Calculated properties

| Formula | Space group | System | Theory | Remark | Result | experiment |
|---|---|---|---|---|---|---|
| wurtzite aluminum nitride(10-10) slab | P6_3mc | 10.8 Å thick | RPBE | doubtful: it includes the strain energy of another functional's geometry | surface energy γ 2.03 J m-2 | - |
| Al2NiCo | Pmm2 | - | PET-OMat-S (machine-learned potential) | - | formation energy -0.36 eV per atom | - |
| SnGeCSi5 | Cm | - | GFN1-xTB (tight binding) | - | mean atomic volume 20.0 Å^3/atom | - |
| SnMgSSe(11-20) slab | R3m | 7.8 Å thick | PBE | - | calculated Eg 1.32 eV | - |
| titanium(0001) slab | P6/mmm | 15.8 Å thick | PBEsol | - | average nearest-neighbor distance 2.666 Å; film thickness measured between the outermost atomic centers 13.67 Å; smallest interatomic separation 2.602 Å | - |
| TiMoN2 | P3m1 | - | revPBE | - | DOS near EF (about ±0.4 eV) 0.508 states/eV per atom; maximum local spin moment 0.004 μ_B | - |
| magnesium metagermanate(001) slab | C2/m | 22.9 Å thick | PBE0 | - | ionisation energy 7.79 eV | - |
| As | Cmce | - | PBE+D3(BJ) | - | mean atomic volume 21.7 Å^3/atom | volume = 22.13 Å³/atom (diffraction) |
| PtVSi(110) slab | F-43m | 10.2 Å thick | revPBE | doubtful | work function 4.46 eV | - |
| MoTiS3Se | P3m1 | neutral S_Mo center, 24-site supercell, all Δμ = 0 relative to the elemental phases | PET-OMAD-S (machine-learned potential) | doubtful: it includes the strain energy of another functional's geometry | defect formation energy 5.25 eV | - |
| NbTaZr2N4 | Pmm2 | Bi_Nb center, 1/4 substitution | LDA | - | DOS near EF (about ±0.4 eV) 0.346 states/eV per atom | - |
| CdGeHf2Cl12 | R-3m | - | LDA | - | calculated Eg 3.34 eV | - |
| TiGeSb(100) slab | P4/nmm | 3.7 Å thick | PBEsol | - | DOS near EF (about ±0.2 eV) 0.884 states/eV per atom | - |
| Sb8Te5S7 | Pm | - | PET-MAD-S 1.6+D3(BJ) (machine-learned potential) | - | highest zone-center phonon frequency of the computed cell 321.1 cm^-1 | - |
| NaH | Fm-3m | (001) surface, 12.0 Å film | WC | - | electron affinity (EA) 0.84 eV | - |
| AgMgN(010) slab | Pnma | 7.1 Å thick | PBEsol | - | work function 4.32 eV | - |
| alumina(11-20) slab | R-3 | 7.3 Å thick | LDA | - | electron affinity (EA) 4.23 eV | Al2O3 (phase not stated): electron affinity = 1.92 eV |
| GaIn3Se3S | P3m1 | neutral Ga_i center, 32-site supercell, all Δμ = 0 relative to the elemental phases | MACE-MPA-0+D3(BJ) (machine-learned potential) | - | defect formation energy 0.35 eV | - |
| FeMnIn2O6 | P-6m2 | neutral O_i center, supercell of 30 atoms | r2SCAN | not the ground state | net μ_spin per cell 24.99 μ_B; maximum local spin moment 3.440 μ_B | - |
| α-tin monosulfide | Pnma | - | PBE | - | calculated Eg 0.92 eV | band gap = 1.05 eV (alpha-SnS, orthorhombic Pnma) |
| Al2CuAg | R3m | - | EAM (force field) | - | mean atomic volume 15.7 Å^3/atom | - |
| Ta3Br8 | - | sheet | LDA | - | work function 4.09 eV | - |
| ordered Zr0.5Ti0.5N(10-10) slab | R-3m | 5.4 Å thick | PBEsol | - | average nearest-neighbor distance 1.986 Å; film thickness measured between the outermost atomic centers 4.217 Å; smallest interatomic separation 1.910 Å | - |
| Zr4CN3 | C2/m | - | r2SCAN | - | mean atomic volume 12.3 Å^3/atom | - |
| ZnAgMg2 | Fm-3m | - | PBE | - | cell length a 6.639 Å | - |
| ZnMg2O3 | P-3m1 | Bi_Mg center, 1/8 substitution | r2SCAN | - | cell length a 3.100 Å; c 7.502 Å; average distance from the dopant site to its 6 nearest neighbors 2.327 Å; lattice volume change on a per-atom basis 10.27 % | - |
| GaAl2B3As6 | Cm | - | PBE | - | formation energy -0.04 eV per atom | - |
| Hf2GeSiO8 | I-4 | - | PBE | - | cell length a 4.829 Å; c 10.60 Å | - |
| ordered TiSi0.5Ge0.5(100) slab | C2/m | 4.3 Å thick | LDA | - | DOS near EF (about ±0.2 eV) 0.523 states/eV per atom | - |
| Ge5SiP6 | Cm | nanosheet, 2-layer | PBE+D3(BJ) | - | cleavage energy 0.50 J m-2 | - |
| Ni2Cu3 | C2/m | (001) surface, 8.0 Å film | PBE | doubtful | DOS near EF (about ±0.2 eV) 1.069 states/eV per atom | - |
| Sc2YN3 | P-3m1 | Ti_Sc center, 1/8 substitution | PBE | - | DOS near EF (about ±0.4 eV) 0.089 states/eV per atom | - |